* Al2GaRbTe5 (space group Cm): r2SCAN+rVV10 (remark: without LO-TO splitting) highest zone-center phonon frequency 372 cm⁻¹
* ThMgO3 (space group Pnma): DFT (r2SCAN) (remark: without LO-TO splitting) highest zone-center phonon frequency 591 cm⁻¹
* SnPb2F6 (space group P2_1/c): r2SCAN+rVV10 (remark: without LO-TO splitting) highest zone-center phonon frequency 440 cm⁻¹
* TeSeO4 (space group P2_1): r2SCAN+rVV10 (remark: without LO-TO splitting) highest zone-center phonon frequency 924 cm⁻¹
* CaRb2Cl4 (space group I4/mmm): r2SCAN+rVV10 (remark: without LO-TO splitting) highest zone-center phonon frequency 322 cm⁻¹
* BaBe2P2O8 (space group P-3): DFT (r2SCAN) (remark: without LO-TO splitting) highest zone-center phonon frequency 1281 cm⁻¹
* SnS2 (space group Fd-3m): r2SCAN+rVV10 (remark: without LO-TO splitting) highest zone-center phonon frequency 325 cm⁻¹ [experiment: SnS2 (P-3m1): highest zone-centre phonon 339 cm⁻¹ (single crystal, room-temperature far-infrared reflectivity)]
* GaBiO3 (space group Pm): DFT (r2SCAN) (remark: without LO-TO splitting) highest zone-center phonon frequency 647 cm⁻¹